In the lab, unstrained Ta2O5 (Pmmm) shows a volume of 12.73 Å³/atom (diffraction). We ran PET-OMat-S (machine-learned potential) on ditantalum pentoxide (Ta₂O₅) (Pmm2) (-3.6% uniaxial strain along [010]) and found that its V/N is 12.5 Å³/atom. We ran r2SCAN+SOC on Pb₃Sn (P3m1) (at 1.5 GPa) (remark: doubtful) and found that its density of states at the Fermi level is 0.208 states/eV per atom. We ran DFT-PBEsol on LaNdCuO4 (I4mm) (remark: doubtful: the run may have ended in a false, metastable or unconverged electronic or spin state) and found that its heat of formation is -2.69 eV/atom. Measurements on SiC (P63mc) find a band gap of 3.25 eV (4H, 300 K). When 4H-SiC (P63mc) is calculated with DFT (LDA), the computed band gap is 2.18 eV. We ran DFT-PBEsol on Pb2Ti2P3F3 (Pmmm) (-4.5% biaxial strain in the (001) plane) and found that its d_max from Pb to its first coordination shell is 3.079 Å and its perpendicular strain ε⊥ along the (001) normal is 3.377 %. We ran DFT-PBE on Ti₃PtGeSi₃ (Pm) and found that its ⟨d⟩ from the Ti site to its 10 NNs is 2.789 Å. When GaTlSeTe (P6̄m2) is calculated with PBE+D3(BJ), the density is 6.575 g/cm^3, the mean NN distance is 2.650 Å, the unit cell dimension a is 4.113 Å, the length of lattice vector c is 16.58 Å and the ⟨d⟩ from the Tl site to its 4 NNs is 2.762 Å. When ordered Hf₀.₄Zr₀.₄Ti₀.₂N (R3̄m) is calculated with WC (remark: doubtful: the k-mesh, or the interpolation on it, may be too coarse), the DOS within ~0.2 eV of EF is 0.354 states/eV per atom. We ran mBJ on Zn₂CdMg₃Te₆ (Pm) and found that its harmonic mean of the directional hole effective masses is 0.435 mₑ. When ordered InGa₀.₅Al₀.₅O₃ (Cm) is calculated with DFT-PBEsol, the computed smallest direct gap is 1.778 eV. When ordered Hf₀.₅Zr₀.₅O₂ (P4̄m2) (+0.75% biaxial strain in the (001) plane) is calculated with PET-OMat-S (machine-learned potential), the V/N is 11.5 Å³/atom. When ordered Ga₀.₅Al₀.₅Sb (P3m1) (at 20 GPa) is calculated with DFT (LDA), the unit cell dimension a is 3.979 Å, the length of lattice vector c is 6.630 Å, the density is 6.213 g/cm^3, the mean NN distance is 2.449 Å and the ⟨d⟩ from the Sb site to its 4 NNs is 2.454 Å.